Computed values

According to AM05, rutile SnO2 (space group P42/mnm) has a longitudinal sound velocity of 6.69 km s⁻¹, a transverse speed of sound of 3.61 km s⁻¹ and a Θ_D of 508 K. When it is measured, the longitudinal speed of sound is 7.062 km/s (rutile, 298 K, Hill average from single-crystal constants, ultrasonic pulse), the transverse speed of sound is 3.4 km/s (cassiterite, mean value for mineral) and the Debye temperature is 563 K (rutile). According to revPBE+D3, LaAu2Ge2 (space group I4/mmm) has a longitudinal sound velocity of 3.80 km s⁻¹, a transverse speed of sound of 1.96 km s⁻¹ and a Θ_D of 239 K. According to vdW-DF2, kagome Fe3Sn2 has a longitudinal sound velocity of 4.12 km s⁻¹, a transverse speed of sound of 2.32 km s⁻¹ and a Θ_D of 294 K. According to GGA-PBE, LaNiC2 (space group Amm2) has a longitudinal sound velocity of 5.99 km s⁻¹, a transverse speed of sound of 3.42 km s⁻¹ and a Θ_D of 466 K. When LaNiC2 (Amm2) is measured, the Debye temperature is 445 K (orthorhombic Amm2, calorimetric, low-temperature specific heat).